Calculated properties

Nb2ZnSe6 in P42/mnm by DFT-PBE => volume 23.9 Å3/atom
VSSe in P3m1, +2% (0001) biaxial strain by PBE+D3(BJ) => net magnetization 0.27 μ_B/atom
TiBaS2H2 in Pmm2 by DFT-PBE => computed min. direct gap 0.676 eV
TiTa2HfSi4 in R3m by MACE-MPA-0 (machine-learned potential) => stiffness matrix element C44 121.1 GPa, Voigt-Reuss-Hill Poisson ratio ν_VRH 0.258, aggregate compressional wave velocity V_P 4.996 km s⁻¹, transverse wave speed c_T in a polycrystalline solid 2.853 km s⁻¹, elastic Debye temperature θ_D 367.1 K
W in Im-3m, +1.5% biaxial strain in the (110) plane by EAM (force field) => strain energy E_s 11.99 meV per atom, average in-plane stress (tensile positive) 8.345 GPa
Ta2WNbSe8 in P3m1, at 6 GPa by PBE+D3(BJ) => a-axis lattice constant 3.316 Å, cell length c 24.16 Å, theoretical density 9.167 g/cm³, average distance from each atom to its closest neighbor 2.554 Å, average of the 6 shortest interatomic distances from the Ta site 2.562 Å
GeBiSbTe4, two-dimensional crystal by DFT-HSE06 => electron affinity (EA) 4.13 eV
ordered CdTe0.5Se0.5 in Cm, under uniaxial strain of +3% in the [010] direction, other dimensions fixed by r2SCAN+D3(BJ) => direction-averaged hole mass m_h (harmonic mean) 0.233 m_e
TaScLi2S4 in P2/m by PET-OMAD-S (machine-learned potential) => volume 16.3 Å3/atom
MnCl2, two-dimensional crystal by DFT-PBE (remark: not the ground state) => ionization potential (IP) 6.39 eV
VWTa3C5 in R3m by PET-OMat-S (machine-learned potential) (remark: without LO-TO splitting) => highest-frequency Γ mode without LO–TO splitting 656 1/cm
SbTe2 in P-3m1 by rev-vdW-DF2 => volume 31.6 Å3/atom
ordered Si0.5Ge2.5N4 in Pm by TPSS (remark: doubtful) => direction-averaged hole mass m_h (harmonic mean) 6.586 m_e
AlMnBO4 in Ccc2 by PBE+U => E_f -2.84 eV per atom
PdNi3 in Fm-3m, at 4 GPa by DFT-PBE => net magnetization 0.53 μ_B/atom; vs measured: Ni0.75Pd0.25 (alloy, Fm-3m) at ambient pressure: saturation moment per atom 0.59 μB
Pb5C3 in Pmm2 by DFT-PBE => volume 23.8 Å3/atom